DFT results

| Compound | Symmetry | Case | measured | Functional | Remark | Result |
|---|---|---|---|---|---|---|
| BaHfO$_2$S | #123 | fixed PbHfO$_2$S cell | - | AM05 | - | mean electron effective mass 0.39 electron masses |
| SnSi$_7$ | #156 | biaxially strained by +2% in the (0001) plane | - | DFT-PBEsol | - | density of states within about 0.2 eV of the Fermi level 0.088 states/eV per atom; energy relative to the unstrained cell 10.27 meV/atom; mean in-plane stress, positive in tension 3.636 GPa |
| wurtzite AlN | P63mc | +0.8% uniaxial strain along [0001] | unstrained AlN (2H, P63mc): band gap = 6.2 eV (direct) | GW (G0W0 from PBE) | - | calculated band gap 5.54 eV |
| CuPt-type InGaAs$_2$ | - | biaxially strained by +2.4% in the (0001) plane | - | DFT-PBEsol | - | lowest optical phonon at the zone centre (negative if imaginary) 47.92 cm⁻¹ |
| SrZrAs$_2$ | #166 | - | - | PET-MAD-S 1.6 (machine-learned potential) | - | shear modulus (Hill average) 50.24 GPa; Young's modulus (Hill average) 121.2 GPa; elastic constant C11 133.5 GPa; elastic constant C12 28.04 GPa; elastic constant C13 42.71 GPa; elastic constant C33 124.4 GPa |
| NaNbSe$_2$ | #194 | biaxially strained by +2.4% in the (0001) plane | - | vdW-DF-cx | - | hole mass (harmonic mean over directions) 0.735 m_e; energy relative to the unstrained cell 10.98 meV/atom; mean in-plane stress, positive in tension 3.476 GPa |
| α-AgGaO2 | R-3m | - | bulk modulus = 169 GPa (3-layer polytype, powder, synchrotron XRD to 9.7 GPa) | optB88-vdW | - | bulk modulus 140 GPa |
| SnSi$_4$C$_5$ | #160 | ε_[11$\bar{2}$0] = -1.5%, uniaxial | - | DFT-PBEsol | - | lattice constant c 39.25 Å; density 4.283 g/cm³; mean distance to the nearest neighbour 1.900 Å; shortest distance from C to its first shell of neighbours 1.842 Å; longest distance from C to its first shell of neighbours 2.046 Å; mean transverse strain 0.244 % |
| In$_5$GaS$_6$ | - | isolated sheet, fixed In$_5$GaSe$_6$ cell | - | DFT (LDA) | - | calculated band gap 1.16 eV |
| Ga2AlN3 | P3m1 | at 3 GPa | Ga2AlN3 (alloy, P63mc): band gap = 4.09 eV (film, photoluminescence peak) | PBEsol+D3 | - | calculated band gap 2.52 eV |
| VFeCl$_6$ | - | isolated sheet | - | optB86b-vdW | doubtful: it includes the strain energy of another functional's geometry | formation energy -1.12 eV per atom |
| Na2Cd3Te4 | P-43m | - | - | optB88-vdW | - | mean electron effective mass 0.09 electron masses |
| MgBe2Zn3Se6 | P31m | - | - | DFT-PBE | - | calculated smallest direct gap 2.301 eV |
| LiAg$_2$H$_6$ | #150 | - | - | SevenNet-0 (machine-learned potential) | doubtful: it relaxed to a cell whose proportions differ from the given one's by over 8% | formation energy 0.15 eV per atom |
| BeO | F-43m | +1.6% biaxial strain in the (111) plane, other dimensions held | - | PET-OMat-S (machine-learned potential) | - | energy relative to the unstrained cell 6.078 meV/atom; mean in-plane stress, positive in tension 8.212 GPa |
| alpha-rhombohedral B | - | strained +3.6% in shear between [1$\bar{1}$00] and [0001] | unstrained B (β-rhombohedral, R-3m): electron mass = 4.5 m_e | DFT-PBEsol | - | mean electron effective mass 0.67 electron masses |